{"formula": "MgZnGe2O6", "sg": "C2/c", "xc": "DFT-LDA", "remark": "doubtful: it includes the strain energy of another functional's geometry", "energy of formation [eV/atom]": -2.13}
{"formula": "SrSn4SeS4", "sg": "Imm2", "xc": "DFT (PBEsol)", "energy of formation [eV/atom]": -0.80}
{"formula": "Pt₂Si", "sg": "P6̄2m", "xc": "PET-OMat-S (machine-learned potential)", "energy of formation [eV/atom]": -0.63, "measured": "Pt2Si (I4/mmm): formation enthalpy = -190 kJ/mol, or -0.64 eV/atom (298.15 K, calorimetry)"}
{"formula": "Zr4LiZn3", "sg": "P4/mmm", "xc": "r²SCAN+SOC", "energy of formation [eV/atom]": -0.15}
{"formula": "BeLiAs", "sg": "P6₃mc", "xc": "DFT (PBEsol)", "energy of formation [eV/atom]": -0.47}
{"formula": "AlScCO", "sg": "R3̄m", "xc": "HSE06 hybrid DFT", "energy of formation [eV/atom]": -1.87}
{"formula": "AlIn₂AsSb₂", "sg": "P3m1", "xc": "optB86b-vdW", "remark": "doubtful: it includes the strain energy of another functional's geometry", "energy of formation [eV/atom]": -0.13}
{"formula": "Zr₃SnCGe₃", "sg": "P3m1", "xc": "DFT (PBEsol)", "energy of formation [eV/atom]": 0.21}
{"formula": "Sn₃Cu₂Sc", "sg": "P6/mmm", "xc": "r²SCAN+SOC", "energy of formation [eV/atom]": 0.19}
{"formula": "Hf2NSe", "sg": "R3m", "xc": "r2SCAN meta-GGA", "energy of formation [eV/atom]": -1.43}
{"formula": "CdCa₂TeO₆", "sg": "R3", "xc": "RPA@r²SCAN", "energy of formation [eV/atom]": -2.19}
{"formula": "Al₃AgTi₂", "sg": "P3m1", "xc": "HSE06 hybrid DFT", "energy of formation [eV/atom]": -0.11}
{"formula": "AlLaGe", "sg": "I4₁md", "xc": "HSE06 hybrid DFT", "energy of formation [eV/atom]": -0.83}
{"formula": "Sr4Cd", "sg": "Pm-3m", "xc": "PET-OMat-S (machine-learned potential)", "energy of formation [eV/atom]": 0.00}
{"formula": "ZrMgK₂S₄", "sg": "P2/m", "xc": "PET-MAD-S 1.6 (machine-learned potential)", "energy of formation [eV/atom]": -1.76}
{"formula": "Zn₃TeS₂", "sg": "I2₁2₁2₁", "xc": "optB88-vdW", "energy of formation [eV/atom]": -0.63}
{"formula": "Cs2CuAuO4", "sg": "Amm2", "xc": "r2SCAN meta-GGA", "energy of formation [eV/atom]": -1.01}
{"formula": "AlLuO₃", "sg": "R3c", "xc": "r²SCAN+D3(BJ)-ATM", "energy of formation [eV/atom]": -3.60}
{"formula": "antiperovskite InSc₃N", "sg": "Pm3̄m", "xc": "BEEF-vdW", "energy of formation [eV/atom]": -1.08}
{"formula": "Ag2In4Ni2Bi3Sb", "sg": "C2", "xc": "BEEF-vdW", "energy of formation [eV/atom]": 0.07}
{"formula": "Ga₂AlPBi₂", "sg": "I4̄m2", "xc": "HSE06 hybrid DFT", "remark": "doubtful: it includes the strain energy of another functional's geometry", "energy of formation [eV/atom]": -0.09}
{"formula": "Ga₃BP₄", "sg": "R3m", "xc": "r²SCAN+D4", "energy of formation [eV/atom]": -0.33}
{"formula": "GaAl₂InSc₂N₆", "sg": "Pm", "xc": "r2SCAN meta-GGA", "energy of formation [eV/atom]": -1.11}
{"formula": "ZnAu₂SiS₄", "sg": "I4̄2m", "xc": "r2SCAN meta-GGA", "energy of formation [eV/atom]": -0.41}
{"formula": "SnZnAg₂", "sg": "I4̄m2", "xc": "r2SCAN meta-GGA", "energy of formation [eV/atom]": 0.10}
{"formula": "TaMoCo2", "sg": "Pmmm", "xc": "MS1", "remark": "doubtful: it includes the strain energy of another functional's geometry", "energy of formation [eV/atom]": -0.02}
{"formula": "BiY₃O₄Se₂", "sg": "Amm2", "xc": "HSE06 hybrid DFT", "energy of formation [eV/atom]": -2.68}
{"formula": "TaVP₂", "sg": "Pmc2₁", "xc": "PET-MAD-S 1.6 (machine-learned potential)", "energy of formation [eV/atom]": -0.87}
{"formula": "InZrHf₂C", "sg": "P4/mmm", "xc": "r2SCAN meta-GGA", "energy of formation [eV/atom]": -0.60}
{"formula": "Cu₂InSb", "sg": "Pmmm", "xc": "DFT (PBEsol)", "energy of formation [eV/atom]": 0.20}
{"formula": "PdPtTa₂", "sg": "Cmmm", "xc": "DFT-LDA", "energy of formation [eV/atom]": -0.51}
{"formula": "AlZr₂Sc", "sg": "I4/mmm", "xc": "DFT (PBEsol)", "energy of formation [eV/atom]": -0.28}